* rhombohedral TiMnCo4Ge2 (R-3m, rhombohedral): r²SCAN formation energy -0.38 eV per atom
* tetragonal PaMoO4 (I41md, tetragonal): r²SCAN shear modulus 57 GPa, Young's modulus 154 GPa
* monoclinic Ca3IrO5 (C2/m, monoclinic): r²SCAN formation energy -2.45 eV per atom
* NiAs-type MnTe(20-23): r2SCAN+rVV10 ionization potential 4.79 eV [experimental value: MnTe (P63mc): ionisation energy = 5 eV (film, UPS work function plus XPS valence-band maximum)]
* orthorhombic ScGaN2 (Pmn21, orthorhombic): r²SCAN computed least direct gap 0.55 eV
* monoclinic CsCuF4 (C2/c, monoclinic): r2SCAN+U density 4.48 g/cm³
* CaLaCo2Ni6B2 (Cmmm): r²SCAN formation energy -0.28 eV per atom
* orthorhombic YC (Cmc21, orthorhombic): r2SCAN+rVV10 density 5.00 g/cm³, energy above competing phases 45 meV/atom, cohesive energy 6.46 eV/atom, states at Fermi level 0.45 per eV per atom
* rhombohedral Hf2ON2 (R-3m, rhombohedral): evGW0 computed band gap 3.25 eV
* tetragonal HfAgSn2 (I-4m2, tetragonal): r²SCAN net magnetic moment 0.00 μB per atom
* Ag3F8 (P21/c), (010) surface: r²SCAN surface energy 0.35 J/m²
* Co3Ge (P63/mmc): r²SCAN (remark: the magnetic order is undecided) largest atomic moment 1.56 μB, magnetisation 1.13 T, size of the spin polarisation at Fermi level 49 %, lead of parallel spins over the best other order 2 meV per magnetic atom
* trigonal La5Th8PuAm (P3m1, trigonal): r²SCAN largest atomic moment 7.11 μB, magnetisation 0.00 T, size of the spin polarisation at Fermi level 0.00 %, lead of parallel spins over the best other order -5 meV per magnetic atom
* triclinic Sr3Fe3N5 (P-1, triclinic): r²SCAN largest atomic moment 3.04 μB, magnetisation 0.00 T, lead of parallel spins over the best other order -544 meV per magnetic atom
* monoclinic YInHfTe5 (P21/c, monoclinic): r2SCAN+rVV10 computed band gap 0.48 eV
* defect chalcopyrite HgGa2Se4: r2SCAN+rVV10 density 6.10 g/cm³, energy above competing phases -28 meV/atom, cohesive energy 3.11 eV/atom [experimental value: density = 6.18 g/cm³ (defect chalcopyrite)]